Calculated properties

crystal  space group  case  experimental value  theory  remark  result
hafnium diantimonide  P4/nmm  -  HfSb2 (Pnnm): volume 24.00 Å³/atom (diffraction)  OFR2  -  volume 24 Å³ per atom
W3V  Fm-3m  -  -  r²SCAN+SOC  -  density of states within about 0.2 eV of the Fermi level 0.383 states/eV per atom; mean Fermi velocity 7.033 10⁵ m/s
thorium nitride bromide  P4/nmm  -0.5% biaxial strain in the (001) plane  -  DFT (PBEsol)  doubtful: it relaxed to a cell whose proportions differ from the given one's by over 8%  lowest optical phonon at the zone centre (negative if imaginary) 79.75 cm⁻¹
V2WMo  Fm-3m  at 3 GPa  -  DFT-LDA  without LO-TO splitting  top optical phonon 304 cm⁻¹
Cu2O  Pn-3m  +3% uniaxial strain along [110], other dimensions held  unstrained Cu2O (Pn-3m): band gap 2.2 eV (0 K)  hybrid DFT (HSE06)  -  theoretical band gap 2.0 eV
wurtzite ZnTe  P63mc  +1.5% uniaxial strain along [0001]  -  DFT (r2SCAN)  -  mean transverse strain -0.308 %
CsKAuP  P21/m  -  -  DFT (PBEsol)  -  energy of formation -0.5 eV per atom
zinc-blende BeS  F-43m  +2% biaxial strain in the (111) plane, other dimensions held  unstrained BeS (F-43m): band gap 5.5 eV  hybrid DFT (HSE06)  -  theoretical band gap 4.1 eV
Bi3S3O2  I4/mmm  +0.8% biaxial strain in the (001) plane  -  PET-OMat-S+D3(BJ) (machine-learned potential)  without LO-TO splitting  top optical phonon 521 cm⁻¹
Ta2NiAl3  R-3m  -  -  DFT (r2SCAN)  -  volume 15 Å³ per atom
AuZn5  P-62m  at 5 GPa  -  hybrid DFT (HSE06)  -  volume 14 Å³ per atom
CsPbIrH6  P3m1  on the lattice of RbPbIrH6  -  DFT-LDA  without LO-TO splitting  top optical phonon 2077 cm⁻¹